DFT results

At the r2SCAN meta-GGA level, InNb2Ti4 [C2/m] shows a Ti-3d N(EF) per eV per Ti atom of 0.93, a Nb-4d N(EF) per eV per Nb atom of 0.89, an In-5s N(EF) per eV per In atom of 0.025 and an In-5p N(EF) per eV per In atom of 0.22.
At the r2SCAN meta-GGA level, ScRu3C [Pm-3m] shows a Bader volume averaged over Sc sites of 9.8 Å³, a Bader volume averaged over Ru sites of 16.5 Å³ and a Bader volume averaged over C sites of 7.5 Å³.
At the r²SCAN+rVV10 level, CaZnSb2 [Pnma] shows an optical absorption per unit volume of a small spherical particle in water between 400 and 700 nm of 8.5 μm²/μm³ and an optical absorption per unit volume of a small spherical particle in water between 700 and 1350 nm of 5.1 μm²/μm³.
At the r2SCAN meta-GGA level, Au4Cu5 [I4/mmm] shows a DOS(EF) of 0.26 per eV per atom.
According to r2SCAN meta-GGA, Sc2YSe3 [Immm] has a spectral width of the hyperbolic regime of 0.00 eV and a mean imaginary part of the interband dielectric function from 800 to 2500 nm of 17.
At the r2SCAN meta-GGA level, AgRh5Y2Ge2 [P4/mbm] shows a plasma energy of 3.40 eV, an rms electron group velocity at EF of 4.10 ×10⁵ m/s, an electrical resistivity times electron MFP of 19.6 ×10⁻¹⁶ Ω m², a lowest Drude plasma frequency of 2.78 eV, a largest principal value of ωp of 4.37 eV and a resistivity scaling figure of merit ρλ for the best axis of 12.3 ×10⁻¹⁶ Ω m².
According to r2SCAN meta-GGA, YCoNiGa2 [I-4m2] has a mean atomic volume of 16 Å3/atom.
According to r2SCAN meta-GGA, K2(HCO3)F·H2O [P2_1/m] has a shortest H–O distance of 0.98 Å, a shortest C–O distance of 1.25 Å, a shortest H–F distance of 1.52 Å and a shortest K–F distance of 2.68 Å.
At the r²SCAN+rVV10 level, Al2Si2O9H4 [Cc] shows a bulk modulus of 56 GPa. Experiment gives Al2Si2O9H4 (P1) a bulk modulus of 66.39 GPa (powder, synchrotron X-ray diffraction in a diamond anvil cell to 3 GPa).
At the r²SCAN+rVV10 level, Ga5La10Br4 [I4/mcm] shows a bare intraband plasma frequency ħω_p of 1.24 eV, a minimum unscreened ħω_p over polarizations of 0.96 eV, a lowest plasmon energy of 11.03 eV, a solar absorptance αs (opaque) of 48 %, a visible light transmittance of a 10 nm film of 27 % and a spectral width of the hyperbolic regime of 0.00 eV.
At the r2SCAN meta-GGA level, Ta3S4 [P6_3/m] shows a Bader volume averaged over Ta sites of 13.2 Å³ and a Bader volume averaged over S sites of 21.9 Å³.
According to r²SCAN+rVV10, C32H20Co2N2O8 [C2/m] has a heat of formation of -0.2 eV/atom.